Simulation summary

compound, symmetry, system, theory, remark, result, experiment
matlockite-type SrClF, P4/nmm, -, diffusion Monte Carlo on cohesion (with LDA's fixed nodes), -, DMC atomization energy per atom 4.91 eV per atom, -
Ca4SeS3, Pm-3m, -, r2SCAN, -, incompressibility 59 GPa, -
rhodium monoboride, No. 187, -, r2SCAN, -, net spin moment 0.00 μB/atom, -
Fe3Al2Ge (20-23), No. 194, -, r2SCAN, -, specific surface energy 1.65 J/m^2, -
CuAg5, No. 123, -, r2SCAN, -, net spin moment 0.00 μB/atom, -
Ti4CN (111), No. 14, -, r2SCAN, -, specific surface energy 2.79 J/m^2, -
iron mononitride, No. 216, -, r²SCAN+rVV10, -, "maximum local magnetic moment 3.15 μ_B; saturation magnetization 0.00 T; lowest energy among non-FM spin configurations, referenced to FM -225 meV per magnetic atom", -
B1 rubidium fluoride, -, -, r2SCAN, -, volume per atom 22.4 Å³/atom, volume 22.43 Å³/atom (diffraction)
Ce2Cu2Hg, No. 65, -, HSE06, the magnetic order is undecided, "maximum local magnetic moment 1.02 μ_B; saturation magnetization 0.00 T; lowest energy among non-FM spin configurations, referenced to FM -3 meV per magnetic atom", -
Cd4Se3S, No. 31, -, GW (G₀W₀@HSE06), -, computed band-gap energy 2.22 eV, -
B19 MoIr, Pmma, "j: 0.0, double counting: fixed, bands: r2scan, kelvin: 600", r²SCAN+DMFT at 600 K with J = 0 eV and a fixed double counting, -, "spectral weight on magnetic ions normalised to the total at the poorer edge of the DMFT energy gap, assigned 0 if there is no gap or a broad band sets it 0.00 %", -
dolomite-type MgSn(BO3)2, -, -, the RPA on formation and cohesion (on r²SCAN's orbitals), from white Sn, RPA energy of formation ΔEf -2.58 eV per atom, -
copper(I) oxide, No. 224, -, r2SCAN, -, mean Li half-cell voltage on discharge to 1.5 V 2.20 V; capacity for lithium uptake on discharge to 1.5 V 375 mAh/g; volume change on Li uptake down to 1.5 V 22 %; capacity fraction attributable to Cu if fully reduced 100 %, -
TiSn9O20, No. 12, -, r2SCAN, -, volume per atom 11.9 Å³/atom, -
CoSn2O5, No. 63, -, r²SCAN+U, -, computed min. direct gap 1.64 eV, -
Ag2ZnSiTe4 (101), No. 82, -, r2SCAN, -, specific surface energy 0.28 J/m^2, -